Simulation summary

[r2SCAN] gamma-Ni2SiO4, Ga-for-Ni substitution, 1 in 16: a = 8.051 angstrom, average nearest-neighbor distance at the 6-coordinate dopant site = 1.995 angstrom, lattice volume change on a per-atom basis = 0.337 %
[PBEsol] YbFe4Ge2 (space group P42/mnm): a = 7.062 angstrom, c lattice constant = 3.776 angstrom, crystal density = 9.552 g/cm3, average nearest-neighbor distance ⟨d_NN⟩ = 2.408 angstrom, minimum atomic pair distance r_min = 2.316 angstrom [measured: a = 7.228, c = 3.876 Å (diffraction)]
[r2SCAN] Ti8C3N2 (space group C2/m, monoclinic), Bi-for-Ti substitution (next to 3 C and 1 N), 1 in 16: a = 10.64 angstrom, cell length b = 6.020 angstrom, c lattice constant = 5.444 angstrom, average nearest-neighbor distance at the 4-coordinate dopant site = 2.521 angstrom, lattice volume change on a per-atom basis = 3.698 %
[r2SCAN] CrCo2 (space group Cmcm, orthorhombic): a = 2.459 angstrom, cell length b = 12.78 angstrom, c lattice constant = 3.931 angstrom, crystal density = 9.135 g/cm3, average nearest-neighbor distance ⟨d_NN⟩ = 2.421 angstrom, minimum atomic pair distance r_min = 2.417 angstrom
[r2SCAN] Ge4Si9C (space group Cm): a = 16.43 angstrom, cell length b = 3.780 angstrom, c lattice constant = 9.271 angstrom, crystal density = 3.452 g/cm3, average nearest-neighbor distance ⟨d_NN⟩ = 2.247 angstrom, cell angle beta (conventional cell) = 111.9 °
[r²SCAN+D3(BJ)] ZrS3 (space group P21/m, monoclinic), Cd-for-Zr substitution, 1 in 8: a = 5.165 angstrom, cell length b = 3.664 angstrom, c lattice constant = 9.094 angstrom, average nearest-neighbor distance at the 8-coordinate dopant site = 2.844 angstrom, lattice volume change on a per-atom basis = 2.157 %
[r2SCAN] Mo2GaC MAX phase (space group P63/mmc), V substituting for Mo, 1 in 16: a = 3.050 angstrom, c lattice constant = 13.05 angstrom, average nearest-neighbor distance at the 3-coordinate dopant site = 2.022 angstrom, lattice volume change on a per-atom basis = -0.715 %
[PBEsol] Ta2O5 (space group Cmmm, orthorhombic), As-for-Ta substitution, 1 in 12: a = 3.824 angstrom, cell length b = 12.92 angstrom, c lattice constant = 3.827 angstrom, average nearest-neighbor distance at the 6-coordinate dopant site = 1.867 angstrom, lattice volume change on a per-atom basis = -1.882 %
[r2SCAN] Ga5N2P2As (space group Imm2, orthorhombic), S-for-N substitution (site 2 of 2), 1 in 10: a = 3.683 angstrom, cell length b = 3.674 angstrom, c lattice constant = 25.27 angstrom, average nearest-neighbor distance at the 4-coordinate dopant site = 2.441 angstrom, lattice volume change on a per-atom basis = 2.886 %
[PBEsol] SrAu5Zn, (100)-cut slab, about 11 Å thick: a = 5.283 angstrom, cell length b = 7.107 angstrom, average nearest-neighbor distance ⟨d_NN⟩ = 2.767 angstrom, geometric thickness (center to center of the outermost atoms) = 9.666 angstrom
[PBEsol] Fe5Al2Si (space group Fmmm, orthorhombic), Ga-for-Al substitution, 1 in 8: a = 5.553 angstrom, cell length b = 5.556 angstrom, c lattice constant = 11.24 angstrom, average nearest-neighbor distance at the 14-coordinate dopant site = 2.608 angstrom, lattice volume change on a per-atom basis = 0.138 %
[r2SCAN] Ti2GaN (space group P63/mmc, hexagonal), Ru-for-Ga substitution, 1 in 8: a = 2.994 angstrom, c lattice constant = 13.22 angstrom, average nearest-neighbor distance at the 12-coordinate dopant site = 2.861 angstrom, lattice volume change on a per-atom basis = -0.538 %
[PBEsol] CsHgFCl2 (space group P21/m, monoclinic): a = 7.572 angstrom, cell length b = 4.489 angstrom, c lattice constant = 8.415 angstrom, crystal density = 5.088 g/cm3, average nearest-neighbor distance ⟨d_NN⟩ = 2.432 angstrom, cell angle beta (conventional cell) = 104.9 °
[r2SCAN] Sr6SeTe5 (space group C2/m, monoclinic), Bi-for-Te substitution (site 1 of 3), 1 in 15: a = 8.165 angstrom, cell length b = 14.00 angstrom, c lattice constant = 8.158 angstrom, average nearest-neighbor distance at the 6-coordinate dopant site = 3.396 angstrom, lattice volume change on a per-atom basis = 0.466 %
[r²SCAN+D3(BJ)] Sn5S8Se2 (space group P-3m1, trigonal), Cl-for-S substitution (site 3 of 4), 1 in 24: a = 3.702 angstrom, c lattice constant = 30.10 angstrom, average nearest-neighbor distance at the 3-coordinate dopant site = 2.762 angstrom, lattice volume change on a per-atom basis = 0.751 %
[r²SCAN+D3(BJ)] HfCl2Br2 (space group P2/c, monoclinic), La-for-Hf substitution, 1 in 6: a = 6.298 angstrom, cell length b = 7.775 angstrom, c lattice constant = 6.318 angstrom, average nearest-neighbor distance at the 6-coordinate dopant site = 2.878 angstrom, lattice volume change on a per-atom basis = 2.106 %
[PBEsol] Fe26Ir (space group Fm-3m, cubic) (remark: doubtful): a = 10.36 angstrom
[r2SCAN] Ir3PtGe4 (space group Pm), Cu substituting for Ir (site 1 of 3), 1 in 12: a = 5.547 angstrom, cell length b = 3.609 angstrom, c lattice constant = 6.275 angstrom, average nearest-neighbor distance at the 10-coordinate dopant site = 2.685 angstrom, lattice volume change on a per-atom basis = -0.401 %
[r2SCAN] Ga2AlAs3 (space group I-4m2, tetragonal): a = 4.012 angstrom, c lattice constant = 16.99 angstrom
[r2SCAN] LaAu2In2 (space group I4/mmm, tetragonal): a = 4.405 angstrom, c lattice constant = 12.39 angstrom, crystal density = 10.53 g/cm3, average nearest-neighbor distance ⟨d_NN⟩ = 2.882 angstrom, minimum atomic pair distance r_min = 2.693 angstrom
[r2SCAN] HfTi3C2N2 (space group P4mm, tetragonal), Mo-for-Ti substitution (site 1 of 3), 1 in 12: a = 3.105 angstrom, c lattice constant = 8.691 angstrom, average nearest-neighbor distance at the 6-coordinate dopant site = 2.236 angstrom, lattice volume change on a per-atom basis = 0.131 %
[r2SCAN] Ca5Au2 (space group P-1, triclinic), Sr-for-Ca substitution (3-fold site), 1 in 20: a = 6.940 angstrom, cell length b = 7.748 angstrom, c lattice constant = 9.105 angstrom, average nearest-neighbor distance at the 3-coordinate dopant site = 3.222 angstrom, lattice volume change on a per-atom basis = 1.071 %
[r2SCAN] Ta5WTiC7 (space group R3m, rhombohedral): a = 3.135 angstrom, c lattice constant = 53.64 angstrom
[r2SCAN] stannite Cu2HgSiTe4 (space group I-42m, tetragonal), Zn-for-Hg substitution, 1 in 5: a = 6.110 angstrom, c lattice constant = 11.88 angstrom, average nearest-neighbor distance at the 4-coordinate dopant site = 2.690 angstrom, lattice volume change on a per-atom basis = -1.003 %
[r2SCAN] ScCuHfS4 (space group Imma, orthorhombic), Cl-for-S substitution (next to 1 Cu, 1 Hf and 2 Sc), 1 in 16: a = 7.374 angstrom, cell length b = 7.311 angstrom, c lattice constant = 10.42 angstrom, average nearest-neighbor distance at the 4-coordinate dopant site = 2.687 angstrom, lattice volume change on a per-atom basis = 0.121 %
[r2SCAN] Mo3Al8 (space group C2/m), W substituting for Mo (11-fold site), 1 in 9: a = 9.166 angstrom, cell length b = 3.636 angstrom, c lattice constant = 10.02 angstrom, average nearest-neighbor distance at the 11-coordinate dopant site = 2.744 angstrom, lattice volume change on a per-atom basis = -0.003 %
[r2SCAN] Ca2LaNbO6 (space group Pc, monoclinic): a = 5.658 angstrom, cell length b = 5.903 angstrom, c lattice constant = 9.924 angstrom
[r2SCAN] TiNbGaC (space group P63mc), Al substituting for Ga, 12.5% Al: a = 3.083 angstrom, c lattice constant = 13.60 angstrom, average nearest-neighbor distance at the 12-coordinate dopant site = 2.961 angstrom, lattice volume change on a per-atom basis = 0.223 %
[r2SCAN] Nb2CN (space group P3m1): a = 3.125 angstrom, c lattice constant = 10.60 angstrom, crystal density = 7.846 g/cm3, average nearest-neighbor distance ⟨d_NN⟩ = 2.203 angstrom, minimum atomic pair distance r_min = 2.177 angstrom
[r2SCAN] Cd3Se2Te (space group P31m, trigonal): a = 7.688 angstrom, c lattice constant = 7.255 angstrom
[r2SCAN] La2AlSi (space group Pmc21, orthorhombic), Ge-for-Si substitution, 1 in 8: a = 4.164 angstrom, cell length b = 6.153 angstrom, c lattice constant = 8.630 angstrom, average nearest-neighbor distance at the 2-coordinate dopant site = 2.625 angstrom, lattice volume change on a per-atom basis = 0.183 %
[r2SCAN] alpha-NiMoO4, Se-for-Mo substitution (site 2 of 2), 1 in 4: a = 10.01 angstrom, cell length b = 9.121 angstrom, c lattice constant = 6.930 angstrom, average nearest-neighbor distance at the 4-coordinate dopant site = 1.659 angstrom, lattice volume change on a per-atom basis = 3.929 %